Formula	Space group	System	experiment	Theory	Calculated E_g [eV]
Al2PAs	R3m	+2% biaxial strain in the (0001) plane	-	GW (G0W0@PBEsol)	2.0
alpha-PbO2-type SnO2	Pbcn	-	SnO2 (Pbcn): band gap = 3.74 eV (film, optical transmission)	DFT-PBE	0.9
Mo3Se4Te2	P-3m1	-	-	DFT-HSE06	0.0
ZrGe2SiO8	P2/m	-	-	DFT-PBE	1.2
SnTiCa2O6	Fm-3m	-	-	DFT-r2SCAN	3.7
AlGaO3	Cm	-	AlGaO3 (alloy, R-3c): band gap = 6.45 eV (film, XPS energy-loss onset)	PBE0@PBE	5.8
Cd2SSe	P3m1	P3m1 order with 17% unlike pairs	-	RPBE+D3	0.8
cubic perovskite SnPbO3	-	at 4 GPa	SnPbO3 (Fd-3m) at ambient pressure: band gap = 2.8 eV (powder, UV-vis diffuse reflectance)	GW (G0W0@PBE)	2.9